First-principles data

Crystal & Symmetry & Case & Theory & Theoretical band gap [eV] & experiment \\
\hline
K3Ta2AsS11 & #9 & - & r²SCAN+rVV10 & 2.1 & optical gap 2.21 eV (powder, electronic absorption spectroscopy) \\
CaZrF6 & R-3 & - & hybrid DFT (HSE06) & 9.5 & - \\
RuBe3 & #221 & - & DFT (PBE) & 0.0 & - \\
mercury(II) bromide iodide (HgIBr) & #36 & - & HSE06+D3 & 2.9 & HgIBr (alloy, Cmc21): band gap 2.7 eV (approximate absorption edge from UV-vis diffuse reflectance) \\
BaIn4P4 & #164 & - & DFT (r2SCAN) & 0.6 & - \\
K2BaGe2Te2O12 & #147 & - & HSE06+D3 & 5.2 & - \\
LiAgBr2 & #31 & - & hybrid DFT (HSE06) & 3.5 & - \\
cadmium azide (Cd(N3)2) & #166 & - & hybrid DFT (HSE06) & 4.2 & - \\
YbRu2Si2 & #139 & - & DFT (r2SCAN) & 0.0 & - \\
BaSrPb & #11 & - & r²SCAN+rVV10 & 0.4 & - \\
BaPbSn4 & #191 & - & DFT (PBEsol) & 0.0 & - \\
Zr(SCN)2S & #12 & - & r²SCAN+rVV10 & 1.1 & - \\
CaMgSb & #139 & - & hybrid DFT (HSE06) & 0.0 & - \\
ordered K0.5Na0.5Bi & #14 & - & r²SCAN+rVV10 & 0.0 & - \\
Pb5SiO4(PO4)2 & #11 & - & hybrid DFT (HSE06) & 4.3 & - \\
Ca2ScNbO6 & R3 & - & DD-r²SCANH with spin-orbit coupling & 6.0 & - \\
Ra2SrHf3O9 & #194 & - & DFT (r2SCAN) & 4.1 & - \\
CsP4N7 & #62 & - & hybrid DFT (HSE06) & 5.3 & - \\
LaMgCuP2 & #156 & - & hybrid DFT (HSE06) & 1.0 & - \\
scandium oxybromide (ScOBr) & #59 & - & evGW0 & 6.9 & - \\
KAg(CN)2 & #163 & - & hybrid DFT (HSE06) & 4.3 & - \\
Be3B2C4N4 & #5 & - & r²SCAN+rVV10 & 1.7 & - \\
Mg2PBr & R-3m & - & hybrid DFT (HSE06) & 1.8 & - \\
KTaSiO5 & #32 & - & hybrid DFT (HSE06) & 4.9 & - \\
Ba3PI3 & #221 & - & hybrid DFT (HSE06) & 1.4 & - \\
NaNbN2 & #33 & - & hybrid DFT (HSE06) & 3.4 & - \\
CsMgP & #129 & - & DD-r²SCANH with spin-orbit coupling & 2.4 & - \\
BaCdSbH & #31 & - & hybrid DFT (HSE06) & 1.4 & - \\
SrInGaTe4 & #23 & - & hybrid DFT (HSE06) & 1.2 & - \\
LuBi2O4Cl & P4/mmm & start: r²SCAN & GW (G₀W₀@r²SCAN) & 3.0 & - \\
NaGaBr3 & #148 & - & hybrid DFT (HSE06) & 4.0 & - \\
cubic sodium selenoantimonate & - & - & hybrid DFT (HSE06) & 2.0 & - \\